Computed values

Crystal; Symmetry; System; Theory; Remark; Calculated band gap E_g [eV]; observed
Zn₂CaAs₂ (101̄1) surface; P3̄m1, no. 164; film thickness 9.7 Å; HSE06@PBE; -; 1.50; -
HgZnSeTe; Cm; -; GGA-PBE; -; 0.00; -
CdI2-type MgBr₂; -; 2D sheet, 3-layer-thick film; HSE06@PBE; -; 5.80; bulk MgBr2 (P-3m1): band gap 8.2 eV
CsHClF (010) surface; Ima2, no. 46; film thickness 6.9 Å; HSE; -; 6.42; -
MgSiP₂ (010) surface; Pna2₁, no. 33; film thickness 8.1 Å; HSE06@PBE; -; 2.32; bulk MgSiP2 (chalcopyrite, I-42d): band gap 2.34 eV (UV-vis-NIR transmittance)
3C-SiC; -; -; vdW-DF-cx; -; 1.35; band gap 2.2 eV (3C, bulk)
NiCo₂Mn (110) surface; Pmm2, no. 25; film thickness 4.1 Å; GGA-PBE; -; 0.00; -
hexagonal Gd2O3; P-3m1; (0001) surface, 5.8 Å film; r²SCAN; -; 3.82; bulk Gd2O3 (cubic, Ia-3): band gap 5.4 eV
Zn₄MgSSe₄ (112̄0) surface; R3m, no. 160; film thickness 4.0 Å; HSE; -; 3.52; -
GaTe; -; sheet; revPBE; -; 1.49; -
AlCoAg; I4mm, no. 107; -; r²SCAN; -; 0.00; -
CrSiS₃; -; 2D sheet; LDA; not the ground state; 0.85; -
Cu; Fm-3m; (111) surface, 6.2 Å film; r²SCAN; -; 0.00; bulk Cu (Fm-3m): band gap 0 eV (a metal, no gap)
CaMg2Bi2; P-3m1; (0001) surface, 15.2 Å film; PBE0@PBE; -; 1.81; -
AgLi₂F₅; Cmcm, no. 63; -; GGA-PBE; -; 0.42; -
TiHfO₄ (010) surface; P2₁2₁2, no. 18; film thickness 10.1 Å; HSE; -; 4.47; TiHfO4 (orthorhombic, Pbcn): optical gap 3.42 eV (nanostructure, nanocrystalline sputtered film, allowed indirect transition, optical transmission)
tetragonal ZrO₂ (100) surface; -; film thickness 9.1 Å; HSE06@PBE; -; 4.73; bulk ZrO2 (tetragonal, P42/nmc): band gap 5.8 eV
Al₃P₂As (112̄0) surface; P3m1, no. 156; film thickness 3.9 Å; HSE; -; 2.89; -
TeSe (100) surface; C2, no. 5; film thickness 11.1 Å; GGA-PBE; -; 0.29; bulk Se0.5Te0.5 (alloy, P3121): optical gap 0.75 eV (approximate, nominal composition, optical absorption)
rock-salt ZnO (001) surface; -; film thickness 6.4 Å; HSE06@PBE; -; 2.46; bulk ZnO (phase not stated): band gap 3.4 eV (bulk, experimental value)
TiHf₃O₈; Immm, no. 71; -; GGA-PBE; -; 2.66; -
ReMoTi₂S₈; Pmm2, no. 25; -; GGA-PBE; -; 0.00; -
Al₄RuOs (100) surface; C2/m, no. 12; film thickness 12.5 Å; GGA-PBE; -; 0.00; -
NaSb; P21/c; -; r²SCAN; -; 0.70; band gap 0.82 eV